First-principles data

Calculations on MgTi₂O₅ (space group C2/c) with r²SCAN yield a mean atomic volume of 10.5 Å3/atom. When MgTi2O5 (Cmcm) is measured, the volume is 11.37 Å³/atom (diffraction).